Simulation summary

Sn2SiGe5 (Cm) by HSE06 => calculated bandgap energy 0.36 eV
2H-CuO2Sc (P63/mmc, hexagonal), under 5 GPa by HSEsol => calculated bandgap energy 3.61 eV; vs expt.: CuO2Sc (3-layer polytype, R-3m) at ambient pressure: optical gap = 3.88 eV (powder, UV-vis absorption spectra)
beta-Al2TiO5 (Cmcm), -2% uniaxial strain along [001] by GLLB-SC => calculated bandgap energy 5.10 eV
Ta2O5 (Pmmn) by MN15 => calculated bandgap energy 5.58 eV; vs expt.: Ta2O5 (phase not stated): band gap = 4.0 eV
beta-molybdenum disilicide, (10-10) biaxial strain, ε = -1.2% by HSE06 => calculated bandgap energy 0.50 eV
RaN2 (C2/c) by HSE06 => calculated bandgap energy 0.00 eV
HfRhZr2 (P4/mmm, tetragonal) by HISS => calculated bandgap energy 0.00 eV
BaO8Pd4 (R-3m, rhombohedral) by AM05+U (remark: doubtful: a missing or small moment may come from starting with too little spin, or none) => calculated bandgap energy 0.00 eV